Calculated properties

Calculations on MoSb$_{2}$ in #58 with PBEsol yield a density of states N(E) averaged over approximately E$_{F}$ ± 0.2 eV of 0.855 states/eV per atom.
With MACE-MPA-0 (machine-learned potential), we obtain for W6RhPt in P4/mmm (-2% biaxial strain in the (001) plane) a volume of 15.4 Å^3/atom.
With PBE, we obtain for Sr$_{2}$FeOsO$_{6}$ in #225 (under biaxial strain of +3% in the (111) plane, other dimensions fixed) a max. atomic spin moment m$_{s}$ of 3.687 μ_B and an energy difference ΔE with respect to the unstrained lattice of 20.19 meV/atom.
With PET-OMat-S (machine-learned potential), we obtain for Bi$_{4}$Ti$_{3}$O$_{12}$ in #12 (-0.8% biaxial strain parallel to (001)) a volume of 13.3 Å^3/atom. Experimentally, unstrained Bi4Ti3O12 (Fmmm) has a volume of 12.97 Å³/atom (diffraction).
With PBE+D3, we obtain for AuIn in #123 a density of states N(E) averaged over approximately E$_{F}$ ± 0.2 eV of 0.423 states/eV per atom.
Calculations on AuCuSn$_{2}$ in #51 (+3% strain applied along the [010] axis) with PBE+rVV10L yield a computed E$_{g}$ of 0.00 eV.
With PET-MAD-S 1.6 (machine-learned potential), we obtain for CuSbN$_{2}$ in #122 (remark: without LO-TO splitting) an ω$_{max}$(Γ) of 639 cm⁻¹.
Calculations on Hf$_{2}$NbN$_{3}$ in #164 with PBEsol yield a formation enthalpy of -1.72 eV per atom.
Calculations on W$_{2}$MoO$_{9}$ in #65 (-1% biaxial strain parallel to (001)) with PET-MAD-S 1.6 (machine-learned potential) yield a volume of 14.6 Å^3/atom.
With RPBE, we obtain for ZrCoAs in #111 a density of states N(E) averaged over approximately E$_{F}$ ± 0.4 eV of 0.548 states/eV per atom and an energy relative to the ordered F$\bar{4}$3m structure of 397.5 meV/atom.
Calculations on Zr$_{5}$AgSn$_{3}$ in #193 with SevenNet-l3i5 (machine-learned potential) yield a volume of 22.1 Å^3/atom.
Calculations on an isolated sheet of Sn$_{2}$GeSe$_{6}$ (strained +6% along both in-plane axes) with HSE06@PBE (remark: doubtful: the k-points may have missed a band edge, or a crossing of bands) yield a computed direct band gap of 1.466 eV.
Calculations on Hf$_{3}$NbC$_{4}$ in #166 with MACE-MPA-0 (machine-learned potential) yield a B$_{0}$ of 292 GPa.
Calculations on SnWO$_{5}$ in #51 with rev-vdW-DF2 yield a lattice constant a of 3.873 Å, a cell length b of 3.722 Å, a unit-cell edge length c of 14.42 Å, a ρ of 6.114 g/cm³, an average nearest-neighbor distance ⟨d$_{NN}$⟩ of 1.903 Å and a smallest first-neighbour distance of oxygen of 1.713 Å.
Calculations on Ta2NbSi6 in C222 with PBE yield a longest Nb bond length in the first coordination shell of 2.839 Å.
Calculations on rock-salt CsCl in #225 with GW (G₀W₀@PBE) yield a computed direct band gap of 7.575 eV. Experimentally, CsCl (Pm-3m) has a band gap of 8.3 eV.